Simulation summary

[SevenNet-l3i5 (machine-learned potential)] IrCoSi2 in #26, (010) surface, 18.6 Å film: surface energy = 2.27 J/m2
[DFT-PBE] MoGeSi in #107: lattice constant a = 3.277 Å, lattice constant c = 8.081 Å, density = 7.527 g/cm³, mean distance to the nearest neighbour = 2.636 Å, shortest distance between two atoms = 2.633 Å
[PBEsol+D3(BJ)] InGaO3 in #155, F_O center (next to 2 Ga), 1 in 24 (remark: doubtful: it includes the strain energy of another functional's geometry): substitution energy = 0.00 eV
[DFT-PBE] ordered Ga0.5Al0.5N in #26, (010) surface, 11.0 Å film: mean distance to the nearest neighbour = 1.882 Å, distance between the film's outermost nuclei = 9.000 Å, shortest distance between two atoms = 1.826 Å
[DFT-PBE] α-silicon nitride in #159: theoretical widest gap near the Fermi level = 4.781 eV, theoretical gap between filled and empty levels = 4.781 eV; vs observed: optical gap = 5.6 eV (powder, diffuse reflectance edge)
[DFT-PBE] Ca2PbF6 in #164, (10-10) surface, 13.9 Å film: theoretical smallest direct gap = 4.913 eV
[DFT-PBE] Mo3InTe3 in #176, Se_Te center, 8.33% Se: lattice constant a = 9.651 Å, lattice constant c = 4.595 Å, mean distance from the doped site to its 4 nearest neighbours = 2.667 Å, change in volume per atom = -0.297 %
[HSE06@PBE] Ba2CaB2O6 in #12, (100) surface, 4.2 Å film: electron affinity = 1.19 eV